DFT results

Task: estimate the GGA-PBEsol result for Hf2N5Nb2V [I4/mmm, #139].
Answer: magnetic moment 0.09 μB per atom

When unstrained Fe0.333Co0.333Ni0.333 (alloy, Fm-3m) is measured, the saturation moment per atom is 1.702 μB (5 K, SQUID magnetometry).
Task: estimate the GGA-PBE result for CoFeNi [P3m1, #156] (+1.2% shear, axes [0001] and [1-100]).
Answer: magnetic moment 1.60 μB per atom

Q: What does GGA-PBEsol give for MnS5Zn4 [P3m1, #156]?
A: The magnetic moment is 0.50 μB per atom.

Q: What does WC give for HfO4V [P4/mmm, #123]?
A: The magnetic moment is 0.17 μB per atom.

Task: estimate the r²SCAN0 result for Bi2MnS4 [R-3m, #166].
Answer: magnetic moment 0.71 μB per atom

Q: What does DFT-LDA give for BiVS4 [P2/m]?
A: The magnetic moment is 0.00 μB per atom.

Q: What does AM05 give for NiPd [C2/m]?
A: The magnetic moment is 0.53 μB per atom.

Q: What does r²SCAN give for Li3O8V3Zn [C2/m, #12]?
A: The magnetic moment is 0.13 μB per atom.

Task: estimate the PW91 result for a sheet of Mn2P2S3Te3.
Answer: magnetic moment 0.88 μB per atom

Q: What does GGA-PBE give for NaNdO6Zr2 [Fm-3m, #225] (at p = 15 GPa)?
A: The magnetic moment is 0.30 μB per atom.

Task: estimate the SCAN result for Fe2IrNi [P2/m, #10] (remark: not the ground state).
Answer: magnetic moment 1.64 μB per atom

Task: estimate the GGA-PBEsol result for FeO4Y2 [I4/mmm, #139] (at p = 4 GPa).
Answer: magnetic moment 0.39 μB per atom

Task: estimate the HSE result for F2HfN2V [Pm, #6].
Answer: magnetic moment 0.17 μB per atom

Task: estimate the GGA-PBE result for B7FeY3 [Cmcm, #63].
Answer: magnetic moment 0.00 μB per atom

Task: estimate the SCAN result for BiDyPd [F-43m, #216] (remark: not the ground state).
Answer: magnetic moment 1.62 μB per atom

Q: What does GGA-PBE give for VMoS2Se2 [P-6m2] (at 4.5 GPa)?
A: The magnetic moment is 0.13 μB per atom.